When Sr3CaS4 [P4/mmm] is calculated with DFT-PBEsol, the elastic Debye temperature θD is 357.9 K.

When C4Nb2WZr [R3m, #160] is calculated with r2SCAN+rVV10, the electronic density of states near the Fermi level (within about 0.2 eV) is 0.311 states/eV per atom.

We ran DFT-HSE06 on CdZrF6 (cadmium hexafluorozirconate) [Cmme, #67] (same cell size and shape as PbZrF6) and found that its calculated minimum vertical band gap is 6.376 eV and its median of the optical transition energies is 12.30 eV.

We ran DFT-PBEsol on B6Ta5Zr [C2/m, #12] ((001) biaxial strain, ε = +1%) and found that its calculated band gap is 0.0 eV.

We ran WC on ordered Hf0.25Zr0.75O2 [C222, #21] and found that its conduction-band effective mass is 0.60 m_e.

We ran revTPSS on MgScAl6 [P4/mmm] and found that its volume per atom is 17 A^3/atom.

In the lab, GaRu (Pm-3m) shows a volume of 13.64 Å³/atom (diffraction). When B2 GaRu is calculated with PET-OMAD-S (machine-learned potential), the volume per atom is 13 A^3/atom.

In experiments on GaN (adamantine), the band gap is 3.4 eV (300 K). When GaN [P63/mmc] is calculated with HSE06@PBE, the calculated band gap is 2.5 eV.